Q: What does MS2 give for Bi2Ge3O9 (P63/m)?
A: The B0 is 48 GPa.

Q: What does optB88-vdW, Reuss's bound, as under hydrostatic pressure give for CsTi3Bi5 (P6/mmm)?
A: The B0 is 23 GPa.

Task: estimate the LAK result for DyVO4 (I41/amd).
Answer: B0 142 GPa
Measurements on it find a bulk modulus of 118 GPa (powder, high-pressure X-ray diffraction in boron nitride).

Q: What does PBEsol, Reuss's bound at 300 K, on the crystal relaxed again in that give for NaCl-type TbN?
A: The B0 is 166 GPa.
In experiments on TbN (Fm-3m), the bulk modulus is 176 GPa (high-pressure X-ray powder diffraction to 43 GPa).

Task: estimate the HSE06 result for rock-salt KBr.
Answer: B0 14 GPa
As measured, KBr (Fm-3m) has a bulk modulus of 14.8 GPa (rocksalt, 293 K).

Task: estimate the r2SCANh result for A15 V3Si.
Answer: B0 213 GPa
As measured, it has a bulk modulus of 176.37 GPa (298 K, adiabatic).

Q: What does PBE+D3 give for CsH2PO4 (P2_1/m)?
A: The B0 is 23 GPa.

Q: What does PBE+U give for CoP3 (Im-3)?
A: The B0 is 144 GPa.
In experiments on CoP3 (Im-3), the bulk modulus is 152 GPa (skutterudite).